DFT results

Compound; Space group; System; Functional; Remark; V/N [A^3/atom]; measured
trimanganese tellurate; R-3; -0.5% strain applied along the [11-20] axis; MACE-MPA-0 (machine-learned potential); -; 13; unstrained Mn3TeO6 (R-3): volume = 12.11 Å³/atom (293 K, diffraction)
indium(II) sulfide; C2/m; -; PET-MAD-S 1.6+D3(BJ) (machine-learned potential); -; 23; InS (Pnnm): volume = 23.29 Å³/atom (diffraction)
diamond-cubic germanium; -; -; Tersoff (force field); -; 23; volume = 22.63 Å³/atom (298 K, diffraction)
half-Heusler BiCuMg; -; -; r²SCAN+D3(BJ); -; 21; -
TlGaS2; P-6m2; -; r²SCAN+D3(BJ); -; 24; -
yttrium aluminum nitride (Y4AlN5); R-3m; -; MACE-MPA-0 (machine-learned potential); -; 13; -
AlSb; F-43m; -1% uniaxial strain along [111]; PBEsol; -; 29; unstrained AlSb (F-43m): volume = 28.86 Å³/atom (diffraction)
GeMgO2; P4mm; -; rev-vdW-DF2; doubtful; 16; -
As2Sr2CaCu2O8; I4/mmm; -; PBE+D3(BJ); -; 13; -
indium chromium fluoride (In2CrF4); I4/mmm; -; PBEsol; -; 17; -
BaZn2P2; I4/mmm; -; PET-MAD-S 1.6 (machine-learned potential); -; 21; volume = 21.37 Å³/atom (diffraction)
magnesium zinc oxide (MgZnO2); R3m; -1.2% strain applied along the [11-20] axis; LDA; -; 12; -
AsIn6P5; C222; -; r2SCAN; -; 26; -
intermetallic TiW; Pm-3m; -1% equibiaxial strain in (001); PBEsol; -; 15; -
Y3Si6N11; P4bm; at 9 GPa; PBEsol; -; 11; -
Mn2HgSi; P4/mmm; -; PET-OMat-S (machine-learned potential); -; 14; -